Sb2TeSe (space group P3m1) by PBE+D3(BJ) → V/N 29 Å^3/atom
Ta4ZrC5 (space group C2/m, No. 12), -2.4% biaxial strain in the (001) plane by PET-OMat-S (machine-learned potential) → V/N 11 Å^3/atom
InGaAl2O6 (space group R3) by MACE-MPA-0+D3(BJ) (machine-learned potential) → V/N 10 Å^3/atom
Ru2AsTe (space group Pmm2, No. 25) by DFT-PBEsol → V/N 18 Å^3/atom
K4Sb2O5 (space group Amm2, No. 38), -2.4% uniaxial strain along [001] by DFT-PBE → V/N 21 Å^3/atom
Ca2ZnAs2 (space group I4/mmm) by PBE+D3(BJ) → V/N 27 Å^3/atom
NiPd2RuSi4 (space group Pm, No. 6) by DFT-PBE → V/N 14 Å^3/atom
PbHgBa (space group C2/m, No. 12), +3% biaxial strain in the (001) plane by DFT-PBEsol → V/N 33 Å^3/atom
wurtzite AlN, +1% biaxial strain in the (0001) plane by DFT-r2SCAN → V/N 11 Å^3/atom; vs measured: unstrained AlN (P63mc): volume 10.43 Å³/atom (diffraction)
anatase TiO2 (space group I41/amd), -1% biaxial strain in the (001) plane by GFN1-xTB (tight binding) → V/N 10 Å^3/atom; vs measured: unstrained TiO2 (I41/amd): volume 11.36 Å³/atom (diffraction)
Ga2LiNaSe4 (space group C2221, No. 20), +1.5% uniaxial strain along [010] by DFT-PBEsol → V/N 26 Å^3/atom
SnCuAg2 (space group P21/m, No. 11), -0.75% biaxial strain in the (010) plane by DFT-r2SCAN → V/N 17 Å^3/atom